| Compound | Symmetry | System | Theory | Remark | Result | measured |
|---|---|---|---|---|---|---|
| titania(B) | - | (010) plane strained biaxially by +2.4% | GFN1-xTB (tight binding) | - | volume per atom 10.9 Å³ per atom | unstrained TiO2 (P42/mnm): volume = 10.41 Å³/atom (diffraction) |
| MgCdPI | P3m1 | +0.5% biaxial strain in the (0001) plane | PBE+D3(BJ) | - | E_strain 0.473 meV/atom; avg. in-plane stress (+ = tension) 0.493 GPa | - |
| PbS₂Sb | #194 | - | DFT-PBE | doubtful: it includes the strain energy of another functional's geometry | heat of formation -0.05 eV/atom | - |
| HgMn₆O₁₂V | #2 | - | DFT (r2SCAN) | - | magnetic moment per atom 1.25 μB per atom | - |
| N₃NbTaV | #187 | 14% unlike-species pairs, P6̄m2 ordering | DFT-PBE | - | density 9.914 g/cm³; avg. NN distance rNN 2.169 Å; lattice parameter along the a axis 2.901 Å; c 16.86 Å | - |
| Co₅Pd₃ | #187 | - | DFT-PBE | - | magnetic moment per atom 1.19 μB per atom | - |
| CaTa2O6 | P42/mnm | - | DFT-PBEsol | - | calculated direct band gap 2.640 eV | - |
| Ta3Nb3CN2 | P3m1 | -2.25% biaxial strain in the (0001) plane | DFT-PBEsol | - | lattice parameter along the a axis 3.032 Å; c 14.80 Å; density 12.14 g/cm³; avg. NN distance rNN 2.148 Å; shortest Ta–neighbor distance in the first coordination shell 2.139 Å; longest center-to-vertex distance in the Ta coordination polyhedron 2.154 Å | - |
| Pb2ZrTiO6 | Amm2 | - | SevenNet-l3i5 (machine-learned potential) | - | volume per atom 14.5 Å³ per atom | - |
| La2FeTiO6 | P4/mmm | at 6 GPa | DFT-PBE | - | electronic DOS in a window of about ±0.2 eV centered on the Fermi energy 0.270 states/eV per atom; spin polarization P close to the Fermi level -67.97 %; maximum atom-resolved spin moment 2.927 μB | - |
| Mo₂S₈TaW | #25 | - | GFN1-xTB (tight binding) | without LO-TO splitting | highest-frequency Γ mode without LO–TO splitting 411 cm⁻¹ | - |
| O₅SiSrV | #15 | - | PBE+U | - | heat of formation -3.09 eV/atom | - |